Simulation summary

1. Ge₁₁Mn₁₂O₃₆Si (#1): HSE calculated band gap 2.77 eV
2. Ca₂MgPd₁₃Si₂ (#160): r²SCAN density 8.56 g/cm³, energy above competing phases 69 meV/atom, cohesive energy 4.37 eV/atom, states at Fermi level 0.36 per eV per atom
3. CeZr3C2N2 (P21/m): GGA-PBEsol density 7.35 g/cm³, energy above competing phases 32 meV/atom, states at Fermi level 0.38 per eV per atom
4. CaCdO₂ (#141): HSE calculated least direct gap 3.51 eV, calculated band gap with spin-orbit coupling 2.52 eV [measured: Cd0.5Ca0.5O (alloy, Fm-3m): optical gap = 2.83 eV]